First-principles data

At the HSE06 level, the (110) surface of Ga2PAs (Pca21) (9.6 Å film) shows a computed VBM–CBM gap of 1.2 eV. When bulk Ga2PAs (alloy, F-43m) is measured, the band gap is 2.0 eV (300 K).
At the HISS level, a (110)-oriented surface of Ni3CuAl2 (P4/mmm) (4.1 Å thick film) shows a computed VBM–CBM gap of 0.0 eV.
At the r²SCAN level, TiMoC (R3m) shows a computed VBM–CBM gap of 0.0 eV.
At the HSE06 level, a (100)-oriented surface of YAsO (Imm2) (3.9 Å thick film) shows a computed VBM–CBM gap of 1.1 eV.
At the BEEF-vdW level, a (001)-oriented surface of ScGa2AlO6 (C2/c) (7.7 Å thick film) shows a computed VBM–CBM gap of 2.5 eV.
According to HISS, a (100)-oriented surface of IrSbS (Pca2_1) (9.0 Å thick film) has a computed VBM–CBM gap of 1.0 eV.
At the HISS level, MgAgCl3 (R-3) shows a computed VBM–CBM gap of 5.3 eV.
At the r²SCAN level, NbMo (P4/nmm) shows a computed VBM–CBM gap of 0.0 eV.
According to HSE06, a (010)-oriented surface of TiRh6Al5 (Cmmm) (12.6 Å thick film) has a computed VBM–CBM gap of 0.0 eV.
According to HSE06, a (100)-oriented surface of Sc5SbSe5 (C2/m) (17.3 Å thick film) has a computed VBM–CBM gap of 0.0 eV.
At the HSE06 level, Pb10Mg2Te5Se6S (I4mm) shows a computed VBM–CBM gap of 0.6 eV.
At the HSE06 level, a (0001) surface slab of Rh2In3 (film thickness ~11 Å) shows a computed VBM–CBM gap of 0.0 eV.
At the HSE06 level, the (110) surface of CaMgLa2 (P4mm) (13.0 Å film) shows a computed VBM–CBM gap of 0.0 eV.
At the HSE06 level, a (010)-oriented surface of Pd4AuIn (C2/m) (7.8 Å thick film) shows a computed VBM–CBM gap of 0.0 eV.
At the rev-vdW-DF2 level, the (100) surface of LaIr2GaGe (P4/nmm) (10.5 Å film) shows a computed VBM–CBM gap of 0.0 eV.
At the MS0 level, Cd3Mg3Se5Te (Cm) shows a computed VBM–CBM gap of 1.7 eV.
At the HSE06 level, Tl4ZnHgSn2S8 (P2) shows a computed VBM–CBM gap of 2.5 eV.
According to r²SCAN, a (100)-oriented surface of VWRu (P4/nmm) (6.1 Å thick film) has a computed VBM–CBM gap of 0.0 eV.
According to r²SCAN, a (110)-oriented surface of Rb2PdCl3I (Amm2) (6.2 Å thick film) has a computed VBM–CBM gap of 1.6 eV.
At the r²SCAN level, a (0001)-oriented surface of CaPd3Au2 (R-3m) (21.0 Å thick film) shows a computed VBM–CBM gap of 0.0 eV.
According to r2SCAN+D3(BJ), a (110)-oriented surface of Sc3Pd2Cu (P4/mmm) (4.6 Å thick film) has a computed VBM–CBM gap of 0.0 eV.
At the PBEsol+DMFT level, TaMo2C2 (C2/m) shows a computed VBM–CBM gap of 0.0 eV.
At the HSE06 level, the (110) surface of CaYS2 (P4/mmm) (11.0 Å film) shows a computed VBM–CBM gap of 0.0 eV.
According to HSE06, a (010)-oriented surface of SrAgCrTe3 (P2_1/m) (8.4 Å thick film) has a computed VBM–CBM gap of 0.5 eV.
At the HSE06 level, a (010)-oriented surface of KTlCdSnTe4 (I222) (8.4 Å thick film) shows a computed VBM–CBM gap of 2.2 eV.
According to HSE06, CaMg2AsSb (P3m1) has a computed VBM–CBM gap of 1.6 eV.
According to HISS, a (110)-oriented surface of K3BAs2 (C2/c) (12.6 Å thick film) has a computed VBM–CBM gap of 1.9 eV.
According to HSE12s, Y6RuSb2 (P-62m) has a computed VBM–CBM gap of 0.0 eV.
According to HSE06, a (100)-oriented surface of PtNi3Al4 (I4/mmm) (4.1 Å thick film) has a computed VBM–CBM gap of 0.0 eV.
According to HSE06, Y3Ge2Si2 (C2/m) has a computed VBM–CBM gap of 0.0 eV.
According to HSE06, a (10-10)-oriented surface of ScPt3Al2 (P6_3/mmc) (7.4 Å thick film) has a computed VBM–CBM gap of 0.0 eV.
At the HSE06 level, a (10-10)-oriented surface of Zr3O (R-3c) (4.8 Å thick film) shows a computed VBM–CBM gap of 0.0 eV.